Calculated properties

- Ba₄SrN₂S₂ (space group C2/m): DFT-PBEsol CBM effective mass 0.32 m0
- AlIn₃P₃Sb (space group Pm), +2.4% uniaxial strain along [100]: PET-MAD-S 1.6 (machine-learned potential) lowest zone-centre optic mode frequency (negative when imaginary) 49.67 cm⁻¹
- Nb3C (space group Cmcm), on the lattice of V3C: DFT-r2SCAN mean nearest-neighbor separation 2.196 Å, average distance from the Nb site to its first coordination shell 2.515 Å
- Mg₂PtPd (space group P4/mmm): DFT-HSE06 density of states within about 0.2 eV of the Fermi energy 0.178 states/eV per atom, mean Fermi velocity ⟨vF⟩ 13.41 10⁵ m/s
- Al3InNP3 (space group Cm): DFT-HSE06 calculated energy band gap 1.4 eV
- K₄ZnSb₂ (space group R-3m): DFT-HSE06 formation energy per atom -0.5 eV per atom
- AlSc₄Zr (space group P4/mmm): DFT-r2SCAN volumetric mass density 3.624 g cm⁻³, mean nearest-neighbor separation 3.076 Å, lattice constant a 3.218 Å, c-axis lattice parameter 13.19 Å, average Al-site bond length (12 nearest neighbors) 3.038 Å
- PdPt₂Bi₂ (space group R-3m): OFR2 V/N 21 A^3/atom
- Mg2Zn3S5 (space group R3m): DFT-HSE06 V/N 21 A^3/atom
- Mn2SnS4 (space group Cmmm), +0.75% shear strain between [010] and [100]: DFT (LDA) net magnetic moment μ 0.0 μ_B/atom
- ZrNb₂W₃ (space group P4/mmm), on the lattice of MoNb2W3: DFT-PBEsol lowest zone-centre optic mode frequency (negative when imaginary) 70.72 cm⁻¹
- AgAuSn₈ (space group C222), +1% biaxial strain in the (100) plane: DFT-r2SCAN V/N 26 A^3/atom
- CdSnZn2Te4 (space group C2/m): HISS calculated energy band gap 0.0 eV
- MnCo2Al (space group Fm-3m): AM05 lowest zone-centre optic mode frequency (negative when imaginary) 248.6 cm⁻¹
- HfSe (space group P63/mmc): DFT-HSE06 (remark: doubtful: it includes the strain energy of another functional's geometry) formation energy per atom -1.2 eV per atom
- Cd4HgSe5 (space group R3m), at 4 GPa: PBEsol0+SOC calculated energy band gap 1.5 eV
- orthorhombic perovskite KNbO₃, +1.6% biaxial strain in the (010) plane: optB88-vdW V/N 14 A^3/atom; vs expt.: unstrained KNbO3 (Amm2): volume = 12.94 Å³/atom (diffraction)
- FeB-type HfSi, +2.25% shear strain between [010] and [100]: DFT-HSE06 density of states within about 0.2 eV of the Fermi energy 0.171 states/eV per atom, energy difference ΔE with respect to the unstrained lattice 4.236 meV/atom, shearing stress (τ) 3.545 GPa
- ZnCuAg₄ (space group C2/m): optB86b-vdW (remark: doubtful: it includes the strain energy of another functional's geometry) formation energy per atom 0.0 eV per atom
- SbS₂ (space group C2/m), +0.5% biaxial strain in the (001) plane: PET-MAD-S 1.6+D3(BJ) (machine-learned potential) V/N 23 A^3/atom
- AlSiCN (space group P3m1): DFT-r2SCAN lattice constant a 3.089 Å, c-axis lattice parameter 5.020 Å, volumetric mass density 3.245 g cm⁻³, mean nearest-neighbor separation 1.846 Å
- PdGaO₂ (space group R-3m): DFT-r2SCAN lattice constant a 2.928 Å, c-axis lattice parameter 18.22 Å, volumetric mass density 7.666 g cm⁻³, mean nearest-neighbor separation 1.984 Å, average distance d_avg from Ga to the 6 nearest atoms 1.971 Å
- SrMg₅Sb₄ (space group P-3m1): DFT-r2SCAN (remark: without LO-TO splitting) highest Γ-point phonon frequency 257 cm⁻¹
- Zn₂SiSeS₃ (space group P1): DFT-HSE06 calculated minimum direct band gap 3.483 eV
- TlTaF6 (space group R-3m): rVV10 V/N 17 A^3/atom
- Cs5AgI4 (space group I4/mmm): r2SCAN+D4 formation energy per atom -1.5 eV per atom
- BaPd₂Sn₂ (space group C2/m): MACE-MPA-0 (machine-learned potential) V/N 26 A^3/atom
- AgBiF₄ (space group I4₁/amd): AK13 average ε∞ 2.878, isotropically averaged refractive index n(λ → ∞) 1.696, signed birefringence (nε − nω) 0.032
- BeO₂ (space group Pa-3): DFT-r2SCAN formation energy per atom -1.6 eV per atom
- NbTi2 (space group Fd-3m), on the lattice of NbV2: DFT-PBEsol density of states within about 0.2 eV of the Fermi energy 1.611 states/eV per atom, direction-averaged Drude plasma frequency 3.490 eV, product of resistivity and electron mean free path, averaged over directions 11.05 10⁻¹⁶ Ω m²
- MgScSi₂ (space group P4/mmm): MS-B86bl V/N 17 A^3/atom
- CsMgBr₃ (space group P6₃/mmc), on the lattice of CsMgI3: DFT-HSE06 mean nearest-neighbor separation 3.025 Å, average Br-site bond length (2 nearest neighbors) 2.733 Å